Q: What does DFT-PBE give for B20 CoSi in P213?
A: The lattice constant a is 4.431 angstrom.
Experimentally, it has a = 4.447 Å (FeSi type (B20), X-ray diffraction).

Q: What does r²SCANh give for La₂Zr₂O₇ in No. 227?
A: The lattice constant a is 10.796 angstrom.
Experimentally, it has a = 10.819 Å (powder XRD).

Q: What does DFT-HSE06 give for KZn₄(BO₃)₃ in No. 13?
A: The lattice constant a is 6.970 angstrom, the cell parameter along the c axis is 12.710 angstrom and the ∠(a, c) is 94.03 °.

Q: What does r²SCAN+rVV10 give for Ag7AsS6 in P213?
A: The lattice constant a is 10.419 angstrom.
In experiments on it, a = 10.475 Å (diffraction).

Task: estimate the DFT-PBE result for HfAg in No. 129.
Answer: lattice constant a 3.443 angstrom and cell parameter along the c axis 6.641 angstrom

Task: estimate the rev-vdW-DF2 result for AlTi4N3 in P63/mmc.
Answer: lattice constant a 2.979 angstrom and cell parameter along the c axis 23.364 angstrom
As measured, it has a = 2.99, c = 23.37 Å.

Q: What does PBE0 give for rock-salt LaSe in Fm-3m?
A: The lattice constant a is 6.076 angstrom.
Experimentally, it has a = 6.06 Å (diffraction).

Q: What does r²SCAN+rVV10 give for Tl₆SI₄ in No. 128?
A: The lattice constant a is 9.123 angstrom and the cell parameter along the c axis is 9.635 angstrom.
Experimentally, it has a = 9.176, c = 9.588 Å (293 K, diffraction).

Task: estimate the RPBE result for monoclinic GaTe in C2/m (remark: it relaxed far from the starting structure).
Answer: lattice constant a 21.957 angstrom, b-axis length 4.193 angstrom, cell parameter along the c axis 12.387 angstrom and ∠(a, c) 117.62 °
In the lab, it shows a = 17.404, b = 4.077, c = 10.456 Å (on the paper's own axes).

Q: What does SCAN give for BeAlSiO₄(OH) in No. 14?
A: The lattice constant a is 4.622 angstrom, the b-axis length is 14.293 angstrom, the cell parameter along the c axis is 4.770 angstrom and the ∠(a, c) is 100.26 °.
Experimentally, it has c = 4.633 Å (euclase, monoclinic, single crystal, 300 K, P21/a setting, single-crystal XRD, on the paper's own axes).

Q: What does MS2 give for tetragonal BaC2 in I4/mmm?
A: The lattice constant a is 4.360 angstrom and the cell parameter along the c axis is 7.224 angstrom.
Measurements on it find a = 4.4, c = 7.06 Å (C11 type).

Q: What does DFT-r2SCAN give for diamond cubic Si in No. 227?
A: The lattice constant a is 5.444 angstrom.
In the lab, it shows a = 5.431 Å (α, cF8, 298 K).

Task: estimate the rVV10 result for LaAu₂Ge₂ in No. 139.
Answer: lattice constant a 4.556 angstrom and cell parameter along the c axis 10.651 angstrom
Experiment gives LaAu2Ge2 (I4/mmm) a = 4.422, c = 10.45 Å (ThCr2Si2-type tetragonal, 300 K, powder XRD).

Q: What does r²SCAN+rVV10 give for WAl4 in Cm?
A: The lattice constant a is 5.234 angstrom, the b-axis length is 17.660 angstrom, the cell parameter along the c axis is 5.192 angstrom and the ∠(a, c) is 99.73 °.

Q: What does BLYP give for Ni₃B in No. 62?
A: The lattice constant a is 5.219 angstrom, the b-axis length is 6.767 angstrom and the cell parameter along the c axis is 4.491 angstrom.
In the lab, it shows a = 5.227, b = 6.613, c = 4.39 Å (powder XRD, on the paper's own axes).

Q: What does LAK give for rock salt CaS?
A: The lattice constant a is 5.719 angstrom.
Experimentally, it has a = 5.695 Å (powder, 298 K).

Task: estimate the DFT-r2SCAN result for orthorhombic ZnSb.
Answer: lattice constant a 6.220 angstrom, b-axis length 7.729 angstrom and cell parameter along the c axis 8.138 angstrom
In experiments on ZnSb (Pbca), a = 6.205, b = 7.746, c = 8.103 Å (orthorhombic ZnSb, 300 K, powder XRD, on the paper's own axes).

Task: estimate the r²SCAN0 result for C15 CaAl₂ in No. 227.
Answer: lattice constant a 7.997 angstrom
As measured, it has a = 8.038 Å (Cu2Mg type).

Task: estimate the PBE+D3 result for dimorphite (As4S3) in Pnma.
Answer: lattice constant a 8.850 angstrom, b-axis length 7.786 angstrom and cell parameter along the c axis 10.050 angstrom
As measured, it has a = 9.12, b = 7.99, c = 10.1 Å (diffraction, on the paper's own axes).

Task: estimate the B3LYP result for cementite (Fe₃C) in No. 62.
Answer: lattice constant a 5.310 angstrom, b-axis length 6.508 angstrom and cell parameter along the c axis 4.816 angstrom
When Fe3C (Pnma) is measured, a = 5.09 Å (oP16, on the paper's own axes).

Task: estimate the r²SCAN+D3 result for spinel Sn₃N₄.
Answer: lattice constant a 9.009 angstrom
Experiment gives it a = 9.037 Å (powder, neutron diffraction).

Task: estimate the DFT-PBEsol result for AgI in No. 216.
Answer: lattice constant a 6.453 angstrom
In the lab, it shows a = 6.47 Å (cF8).

Q: What does BEEF-vdW give for BaAl₄Se₇ in No. 7?
A: The lattice constant a is 7.765 angstrom, the b-axis length is 6.658 angstrom, the cell parameter along the c axis is 15.012 angstrom and the ∠(a, c) is 121.01 °.

Q: What does DFT-r2SCAN give for Zn₂P₂S₆ in No. 12?
A: The lattice constant a is 5.972 angstrom, the b-axis length is 10.347 angstrom, the cell parameter along the c axis is 7.011 angstrom and the ∠(a, c) is 106.36 °.
Experiment gives it a = 5.97 Å (on the paper's own axes).

Q: What does r²SCANh give for Li₂SO₄·H₂O in No. 4?
A: The lattice constant a is 5.445 angstrom, the b-axis length is 4.810 angstrom, the cell parameter along the c axis is 8.118 angstrom and the ∠(a, c) is 107.09 °.
In experiments on it, a = 5.455, b = 4.869, c = 8.176 Å (diffraction, on the paper's own axes).

Task: estimate the optB88-vdW result for Tl₂CeP₂S₇ in No. 14.
Answer: lattice constant a 9.239 angstrom, b-axis length 6.767 angstrom, cell parameter along the c axis 20.637 angstrom and ∠(a, c) 107.89 °

Task: estimate the DFT-PBE result for Ca2AlTaO6 in P21/c.
Answer: lattice constant a 5.402 angstrom, b-axis length 5.475 angstrom, cell parameter along the c axis 9.375 angstrom and ∠(a, c) 125.06 °

Q: What does AM05 give for TbMnO₃ in No. 62?
A: The lattice constant a is 5.829 angstrom, the b-axis length is 7.303 angstrom and the cell parameter along the c axis is 5.214 angstrom.
As measured, it has a = 5.838 Å (295 K, neutron diffraction, on the paper's own axes).

Q: What does RPBE give for γ′-Ni3Al in Pm-3m?
A: The lattice constant a is 3.598 angstrom.
In the lab, Ni3Al (Pm-3m) shows a = 3.589 Å (L1_2, 298 K).

Q: What does PBE0 give for wurtzite AlN in P63mc?
A: The lattice constant a is 3.105 angstrom and the cell parameter along the c axis is 4.967 angstrom.
In the lab, AlN (P63mc) shows a = 3.11, c = 4.98 Å (bulk).

Task: estimate the r²SCAN+D3 result for β-HfB₂O₅.
Answer: lattice constant a 4.373 angstrom, b-axis length 6.894 angstrom, cell parameter along the c axis 8.950 angstrom and ∠(a, c) 90.77 °
Experimentally, HfB2O5 (P21/c) has a = 4.385, b = 6.906, c = 8.976 Å (X-ray diffraction, on the paper's own axes).

Q: What does RPBE give for MnV2O4 in Fd-3m?
A: The lattice constant a is 8.571 angstrom.
In experiments on it, a = 8.52 Å (cubic spinel, 298 K).